[PBEsol] trigonal Zn6S5Se (P31m, trigonal): average volume per atom = 19.7 Å^3/atom
[PBEsol] HfTi4C5 (R-3m): average volume per atom = 10.4 Å^3/atom
[PET-MAD-S 1.6 (machine-learned potential)] monoclinic Zr2TiMoN4 (P2/m, monoclinic): bulk modulus B0 = 248 GPa
[EAM (force field)] rhombohedral Pt2Cu3Ag2 (R3m, rhombohedral): elastic stiffness constant C44 = 36.81 GPa, Poisson's ratio (Voigt–Reuss–Hill average) = 0.364, longitudinal acoustic velocity (polycrystalline average) = 3.957 km s⁻¹, transverse elastic wave velocity in the polycrystal = 1.832 km s⁻¹, Debye characteristic temperature from elastic data = 254.6 K
[PBEsol] CsBe4As3 (P4/mmm): average volume per atom = 18.3 Å^3/atom
[r2SCAN] monoclinic ZrMnO4 (P2_1/c, monoclinic), at 3 GPa: average volume per atom = 10.8 Å^3/atom
[MACE-MPA-0 (machine-learned potential)] hexagonal CuNiS2 (P6_3/mmc, hexagonal): E_form = -0.20 eV per atom
[HSEsol+SOC] cubic SrSiCl6 (Fm-3m, cubic), same cell size and shape as BaSiCl6: calculated band-gap energy = 3.70 eV
[PBEsol] monoclinic Co4NiPt4Cu (Cm, monoclinic): DOS within ~0.2 eV of EF = 1.016 states/eV per atom, spin polarization ratio near the Fermi energy = -58.17 %, maximum atom-resolved spin moment = 1.915 μB
[rev-vdW-DF2] monoclinic P4Se2S3 (C2/c, monoclinic): E_onset (α = 10 μm⁻¹) = 1.434 eV, spectral reflectance at 589 nm = 36.90 %, n at 589 nm = 3.559, n at 193 nm = 1.996, extinction coefficient at 193 nm = 1.735
[r2SCAN] In7Sn2 (P-31m): a-axis lattice constant = 5.884 Å, length of lattice vector c = 7.989 Å, mass density = 7.217 g/cc, average nearest-neighbor distance ⟨dNN⟩ = 3.298 Å
[PBEsol] trigonal CoAuCu4Sn6 (P-3m1, trigonal): average volume per atom = 18.5 Å^3/atom
[SevenNet-0 (machine-learned potential)] orthorhombic Ag2GaBSe4 (Ama2, orthorhombic): average volume per atom = 22.7 Å^3/atom
[HSE06+D3(BJ)] VBr3 (C2/m), spins alternating (100) planes: calculated band-gap energy = 2.35 eV
[HSE12s] fluorite-type PtAl2 (Fm-3m, cubic): average volume per atom = 17.0 Å^3/atom; vs expt.: volume = 17.20 Å³/atom (diffraction)
[PBEsol] rhombohedral In7PN4Sb2 (R3m, rhombohedral): DOS within ~0.4 eV of EF = 0.252 states/eV per atom